When a 2D sheet of InGaSe2 is calculated with PBE+D4 (remark: doubtful), the VBM depth below vacuum is 6.0 eV.

We ran r2SCAN+D3(BJ) on a 2D sheet of SnSSe [P63mc] (N = 2 layers) (remark: doubtful) and found that its VBM depth below vacuum is 6.7 eV.

We ran PET-MAD-S 1.6 (machine-learned potential) on TiPtSi2 (100) [Pmn21] (8.1-Å-thick slab) and found that its surface energy σ is 1.4 J m⁻².

When a 2D sheet of Ge2SSe [P21/m] (1-layer-thick film) is calculated with LAK (remark: doubtful: it includes the strain energy of another functional's geometry), the heat of formation is -0.1 eV per atom.

We ran PBE on HfZrN2 [P-6m2] and found that its density of states N(E) averaged over approximately EF ± 0.4 eV is 0.248 states/eV per atom.

When CdZnSnGeO6 [R3] is calculated with PBEsol, the mixing enthalpy with respect to R3 CdZnSn2O6 and R3 CdZnGe2O6 is 14.81 meV/atom.

When Pb3Sn2S5 (010) [C2/m] (11.7-Å-thick slab) is calculated with LDA, the conduction band minimum below the vacuum level is 3.6 eV.

We ran PBEsol on MnCoNi6 [P4/mmm] and found that its density of states N(E) averaged over approximately EF ± 0.4 eV is 1.154 states/eV per atom, its spin polarization ratio near the Fermi energy is -47.63 % and its maximum spin magnetic moment on a single atom is 3.156 Bohr magnetons.

When Hf4Tl2Sn [Cmmm] is calculated with PET-OMat-S (machine-learned potential), the heat of formation is 0.1 eV per atom.

We ran PBEsol on palladium (110) [Fm-3m] (12.3-Å-thick slab) and found that its workfunction is 5.0 eV. In the lab, the (110) surface of Pd (Fm-3m) shows a work function of 5.07 eV ((110) face, from a review of measurements).

When a 2D sheet of Hf2TiS3Se3 [Cm] (N = 2 layers) is calculated with HSEsol, the calculated smallest valence-to-conduction band gap at the same k-point is 0.975 eV.

When LiSrAl3P4 [P-43m] is calculated with PBEsol, the calculated E_gap is 1.4 eV.

We ran r²SCAN on the neutral point defect V_In (3-fold site) in In2NAs [R3m] (52 atoms per supercell, pure elements as reference) (remark: doubtful) and found that its formation enthalpy is 2.3 eV.

We ran PBE+D3(BJ) on the point defect As_S (site 3 of 3) in Mo2S3Se [P3m1] (1 out of 12) and found that its lattice parameter a is 3.197 Å, its cell length c is 12.03 Å, its average nearest-neighbor distance at the 3-coordinate dopant site is 2.529 Å and its per-atom volume change ΔV/V0 is -0.429 %.

When Bi3Se2S [P-3m1] is calculated with PBEsol, the lattice parameter a is 4.515 Å, the cell length c is 8.846 Å, the density is 8.688 g/cm³, the nearest-neighbor distance averaged over all atoms is 2.968 Å and the closest atom–atom distance is 2.921 Å.

When N substituting for O (2-fold site) in Li2PbMgP2O8 [P-3] (4.17% N) is calculated with HSE06@PBE, the calculated width of the largest electronic gap close to EF is 2.843 eV, the calculated gap between the highest occupied and lowest unoccupied levels is 2.212 eV, the net μ_spin per cell is 1 Bohr magnetons and the maximum spin magnetic moment on a single atom is 0.273 Bohr magnetons.

We ran PBEsol on the neutral point defect V_Al in ScGa2AlO6 [R3] (40-atom supercell) and found that its calculated width of the largest electronic gap close to EF is 3.700 eV and its calculated gap between the highest occupied and lowest unoccupied levels is 0.000 eV.

We ran PBEsol on GaAl2Sb3 (010) [Imm2] (6.5-Å-thick slab) and found that its workfunction is 4.8 eV.

We ran PET-MAD-S 1.6 (machine-learned potential) on the neutral point defect V_Sn in SnSi7 [Pm] (biaxial ε∥ = -1% in (001) ∥ {10-10}_hex of the parent lattice, cell size 32 atoms, Sn-rich chemical potentials) and found that its formation enthalpy is 2.6 eV.

We ran PBEsol on the (010) surface of MgCd2HgSe4 [Cm] (6.4 Å film) and found that its VBM depth below vacuum is 5.7 eV.

We ran PBE+D4 on zinc-blende gallium phosphide (110) [F-43m] (9.6-Å-thick slab) (remark: doubtful: it includes the strain energy of another functional's geometry) and found that its surface energy σ is 1.1 J m⁻². In the lab, it shows a surface energy of 1.9 J/m² (zinc-blende, (110) face).

We ran PBE+D3(BJ) on a 2D sheet of VSnSe4 [P2/m] (1-layer-thick film) and found that its nearest-neighbor distance averaged over all atoms is 2.551 Å, its thickness excluding van der Waals radii is 3.165 Å, its lattice parameter a is 3.503 Å and its unit-cell parameter b is 6.570 Å.

When bcc potassium (110) (3.7-Å-thick slab) is calculated with r²SCAN (remark: doubtful: the k-mesh, or the interpolation on it, may be too coarse), the workfunction is 2.5 eV. In experiments on it, the work function is 2.39 eV (single crystal, (110) face).

When the point defect Sn_Sb (site 2 of 2) in AgAlSb4O12 [P2/m] (with 12.5% tin) is calculated with PBEsol, the density of states N(E) averaged over approximately EF ± 0.4 eV is 0.126 states/eV per atom.